First-principles data

Task: estimate the r2SCAN result for MgPd6Sc in #123.
Answer: lattice constant a 3.960 Å and lattice constant c 7.885 Å

Q: What does HSE06 give for Rb2S3Si in #12?
A: The lattice constant a is 13.49 Å, the lattice constant b is 6.926 Å, the lattice constant c is 9.740 Å and the β of the conventional cell is 125.8 °.

Q: What does r2SCAN give for a P-for-O substitution (P_{O}) (site 5 of 6) in Cu3K2O12Se4 in #2 (1 in every 24 substituted)?
A: The lattice constant a is 5.431 Å, the lattice constant b is 7.708 Å, the lattice constant c is 8.509 Å, the mean distance from the doped site to its nearest neighbour is 2.141 Å and the change in volume per atom is 6.396 %.

Measurements on FeSe2Tl (C2/m) find a = 11.968, b = 5.48, c = 7.095 Å (powder X-ray diffraction, on the paper's own axes).
Task: estimate the PBEsol result for FeSe2Tl in #12 (remark: not the ground state; doubtful).
Answer: lattice constant a 11.65 Å, lattice constant b 5.193 Å, lattice constant c 6.857 Å, density 7.579 g/cm³, mean distance to the nearest neighbour 2.443 Å and β of the conventional cell 117.9 °

When B6Fe3Ni20 (Fm-3m) is measured, a = 10.501 Å (Cr23C6 type).
Q: What does PBEsol give for B6Fe3Ni20 in #225?
A: The lattice constant a is 10.33 Å.

Task: estimate the r2SCAN result for Se substituting for Sb in K2AgSb in Cmcm (8.33% Se).
Answer: lattice constant a 10.44 Å, lattice constant b 8.316 Å, lattice constant c 6.255 Å, mean distance from the doped site to its 2 nearest neighbours 2.630 Å and change in volume per atom -0.963 %

Task: estimate the r2SCAN result for Zr2IrNi3Si4 in P-4m2.
Answer: lattice constant a 3.846 Å and lattice constant c 9.432 Å

Q: What does r2SCAN give for a K-for-Ba substitution (K_{Ba}) in Ba2O6RuTi in #65 (1 in every 6 substituted)?
A: The lattice constant a is 7.964 Å, the lattice constant b is 7.970 Å, the lattice constant c is 3.984 Å, the mean distance from the doped site to its 12 nearest neighbours is 2.833 Å and the change in volume per atom is -1.105 %.

Task: estimate the r2SCAN result for a Zn-for-Ga substitution (Zn_{Ga}) (site 2 of 3) in Ga4PtRh3Sr2 in #115 (1 in every 16 substituted).
Answer: lattice constant a 4.322 Å, lattice constant c 10.20 Å, mean distance from the doped site to its 4 nearest neighbours 2.532 Å and change in volume per atom -0.091 %

Task: estimate the r2SCAN result for CoNi4Pd3 in #139.
Answer: lattice constant a 3.743 Å, lattice constant c 14.15 Å, density 10.27 g/cm³, mean distance to the nearest neighbour 2.550 Å and shortest distance between two atoms 2.529 Å

Q: What does r²SCAN+D3(BJ) give for an Al-for-Ga substitution (Al_{Ga}) (site 4 of 5) in Ga5In3S2Se6 in #6 (1 in every 10 substituted)?
A: The lattice constant a is 6.626 Å, the lattice constant b is 3.813 Å, the lattice constant c is 16.27 Å, the mean distance from the doped site to its 4 nearest neighbours is 2.420 Å and the change in volume per atom is 0.052 %.

Experiment gives Ni3Zr2 (amorphous) a density of 7.81 g/cm³.
Q: What does r2SCAN give for Ni3Zr2 in #64?
A: The lattice constant a is 4.943 Å, the lattice constant b is 8.545 Å, the lattice constant c is 7.188 Å, the density is 7.843 g/cm³, the mean distance to the nearest neighbour is 2.457 Å and the mean distance from Zr to its 15 nearest neighbours is 2.975 Å.